First-principles data

| formula | symmetry | system | functional | remark | result | lab value |
|---|---|---|---|---|---|---|
| AgBi2 | P21/c | on the lattice of AgSb2 | DFT (PBEsol) | - | ⟨d_NN⟩ 2.906 angstrom; avg. 1NN shell distance (Bi site) 3.102 angstrom | - |
| NaW7 | P-4m2 | - | DFT (PBE) | - | unit-cell parameter a 5.074 angstrom; lattice parameter c 5.141 angstrom; ρ 16.43 g/cm^3; ⟨d_NN⟩ 2.618 angstrom; shortest Na–X distance (X in the first shell) 2.570 angstrom; distance from Na to its farthest first-shell neighbor 3.123 angstrom | - |
| Cs2FeCdSi6N6 | Fm-3m | - | DFT (PBEsol) | doubtful: it includes the strain energy of another functional's geometry | E_f 0.4 eV/atom | - |
| Ni3Cu | R-3m | - | SevenNet-0 (machine-learned potential) | - | E_f 0.0 eV/atom | - |
| Lu2IrNi | Fm-3m | - | revPBE | - | calculated band gap E_g 0.0 eV | - |
| MnFe2Pd4Ni5 | Pmm2 | ε_biax = +2.4% in the (100) plane | DFT-LDA | - | electronic DOS in a window of about ±0.4 eV centered on the Fermi energy 0.817 states/eV per atom; spin polarization around the Fermi energy -41.22 %; maximum local spin moment 3.558 Bohr magnetons | - |
| NiAu | R-3m | - | revPBE | - | magnetic moment 0.2 μB/atom | - |
| 4H-SiC | P63mc | - | revPBE | - | calculated band gap E_g 2.2 eV | band gap = 3.26 eV (4H, below 5 K) |
| zinc tin nitride | P-4m2 | - | DFT (PBE) | - | mean atomic volume 14 Å³/atom | - |
| fcc sodium | - | - | PBE+D3(BJ) | - | mean atomic volume 33 Å³/atom | Na (Im-3m): volume = 39.49 Å³/atom (293 K, diffraction) |
| Sn4Ge2SeTe5 | P3m1 | ε_biax = +3% in the (0001) plane | DFT (PBE) | doubtful | average electron effective mass 0.19 m₀ | - |
| TiVO4 | I-4m2 | - | DFT (PBE) | - | electronic DOS in a window of about ±0.2 eV centered on the Fermi energy 0.550 states/eV per atom; spin polarization around the Fermi energy 95.37 %; maximum local spin moment 0.976 Bohr magnetons | - |